| crystal | symmetry | system | method | volume [Å³ per atom] | experimental value |
|---|---|---|---|---|---|
| SrPbTi2O6 | Imm2 | - | SevenNet-0 (machine-learned potential) | 12.7 | - |
| Bi2SbSe3 | P-3m1 | - | DFT-LDA | 25.8 | - |
| cubic PbTiO3 | Pm-3m | - | GGA-PBEsol | 12.1 | PbTiO3 (P4mm): volume = 12.62 Å³/atom (298 K, diffraction) |
| W2MoGe3Si3 | Cm | +1.5% uniaxial strain along [001] | GGA-PBEsol | 14.3 | - |
| Pb2ZnTe3 | I4/mmm | - | GGA-PBE | 32.2 | - |
| rubidium auride | Pm-3m | - | GGA-PBEsol | 32.6 | volume = 34.41 Å³/atom (293 K, diffraction) |
| Au5Ag | P2/m | +1.2% biaxial strain in the (001) plane | EAM (force field) | 17.1 | - |
| yttrium nickelate | Pm-3m | at 3 GPa | GGA-PBE | 10.3 | - |
| SrHfSb2Se2 | P4mm | - | PET-OMat-S (machine-learned potential) | 26.3 | - |
| HfZrCN | R3m | -2.4% biaxial strain in the (0001) plane | GGA-PBEsol | 11.7 | - |
| TaWS4 | P-6m2 | -1.5% biaxial strain in the (0001) plane | DFT-LDA | 17.0 | - |
| A15 Ti3Ir | - | - | CHGNet 0.3.0 (machine-learned potential) | 15.9 | volume = 15.64 Å³/atom (diffraction) |
| MgZn2O3 | Cm | -2% uniaxial strain along [010] | rigid-ion Morse (force field) | 11.7 | - |
| Ni3Sn4 | C2/m | at 3 GPa | GGA-PBE | 17.8 | Ni3Sn4 (C2/m) at ambient pressure: volume = 17.86 Å³/atom (diffraction) |
| CoNiSi4 | I41/amd | - | MACE-MPA-0 (machine-learned potential) | 13.1 | - |
| SiGe5N8 | Pm | +1.5% biaxial strain in the (001) plane | r²SCAN | 12.2 | - |
| Ga4N3P | Imm2 | - | GFN1-xTB (tight binding) | 15.4 | - |
| In5Al2N7 | C2 | -1.6% biaxial strain in the (001) plane | PET-OMat-S (machine-learned potential) | 14.1 | - |
| Ta3WC2N2 | Cm | -1.2% biaxial strain in the (100) plane | GGA-PBEsol | 10.4 | - |
| PtNi3Si4 | Pm | - | SevenNet-l3i5 (machine-learned potential) | 12.9 | - |
| MoWS2Se2 | P3m1 | - | PBE+D3(BJ) | 18.5 | - |
| Ti2WPdSi4 | Pm | - | GGA-PBEsol | 14.4 | - |
| Lu2O2S | P-3m1 | - | GGA-PBEsol | 15.1 | - |
| NaYZr2O6 | Amm2 | at 6 GPa | PET-OMat-S (machine-learned potential) | 13.6 | - |